Task: estimate the DFT-PBE result for Y2TaPO8 (Cm).
Answer: cell volume per atom 11.8 Å^3/atom

Q: What does DFT-PBEsol give for NaCuB2Te4 (I422) (at 8 GPa)?
A: The cell volume per atom is 18.7 Å^3/atom.

Q: What does SevenNet-l3i5 (machine-learned potential) give for B$_{2}$AlP$_{3}$ (Imm2)?
A: The cell volume per atom is 13.8 Å^3/atom.

Task: estimate the DFT-PBE result for sphalerite zinc telluride (biaxial ε$_{∥}$ = +1%, (111) plane).
Answer: cell volume per atom 29.9 Å^3/atom
Measurements on unstrained ZnTe (F-43m) find a volume of 28.22 Å³/atom (diffraction).